{"compound": "wurtzite HgSe", "space_group": "P63mc", "system": "on the lattice of CdSe", "method": "GGA-PBE", "remark": "doubtful", "elastic constant C44 [GPa]": 10.13, "Poisson's ratio (Hill average)": 0.395, "longitudinal speed of sound in a polycrystal [km/s]": 2.890, "transverse speed of sound in a polycrystal [km/s]": 1.204, "elastic Debye temperature [K]": 130.7, "lab value": "unstrained HgSe (F-43m): Poisson's ratio 0.361 (isotropic average of measured elastic constants); unstrained HgSe (zincblende, F-43m): Debye temperature 151 K (from elastic constants, low-temperature limit)"}